Simulation summary

According to GGA-PBE, HgZnSSe [#156] (under 1 GPa pressure) has a cell volume per atom of 24.8 Å³ per atom.
According to r²SCAN, K2TeBr6 [Fm-3m] (at 2 GPa) has an electron band mass of 0.33 m_e.
According to rigid-ion Morse (force field), ordered Sn₀.₅Si₀.₅O₂ [#65] ((010) in-plane biaxial strain of -1.2%) has a frequency of the lowest Γ-point optical mode (negative values denote imaginary frequencies) of -194.2 cm-1.
At the GGA-PBEsol level, In₂Ca₂O₅ [#25] shows an electron band mass of 0.27 m_e.
At the LDA level, a 2D sheet of NiO (fixed SnO cell) shows a work function Φ of 5.35 eV.
According to optB88-vdW, ordered W₀.₂₅Mo₀.₇₅Se₂ [#25] has a computed Eg^dir of 1.182 eV.
According to GGA-PBE, VNb₅N₃ [#8] ((001) in-plane biaxial strain of +1.5%) has a computed bandgap of 0.00 eV.
At the r²SCAN level, a 2D sheet of BiSnSbTe₄ (remark: doubtful) shows an ionization energy of 5.19 eV.
At the SevenNet-0 (machine-learned potential) level, Li₂AuAsTe₄ [#111] ((110) in-plane biaxial strain of -0.8%) shows a cell volume per atom of 30.8 Å³ per atom.
At the PBE0@PBE level, Mg2GeSiN4 [P21] (+1% biaxial strain in the (010) plane) shows a computed Eg^dir of 5.463 eV.
At the HSE06@PBE level, rock-salt AgCl (+3% [001]/[110] shear strain) shows a computed Eg^dir of 4.466 eV. Experiment gives unstrained AgCl (Fm-3m) a smallest direct gap of 5.1 eV (roughly, at an unstated temperature, from the absorption edge).
According to LDA, Hf₄Sn₂C₃Ge₃ [#156] has a DOS within ~0.4 eV of EF of 0.445 states/eV per atom.